Simulation summary

Task: estimate the HISS result for Mg3ZnSeTe3 (space group Cm).
Answer: mean atomic volume 30.4 A^3/atom

Task: estimate the r2SCAN meta-GGA result for TaGe2 (space group I4/mmm, #139).
Answer: mean atomic volume 16.1 A^3/atom
Experimentally, TaGe2 (P6222) has a volume of 15.79 Å³/atom (diffraction).

Q: What does GGA-PBEsol give for RbNaMgO2 (space group C2/c, #15) (at 10 GPa)?
A: The mean atomic volume is 13.8 A^3/atom.

Task: estimate the HSE06 hybrid DFT result for Cs2PbF6 (space group P-3m1, #164) (at 1.5 GPa).
Answer: mean atomic volume 19.4 A^3/atom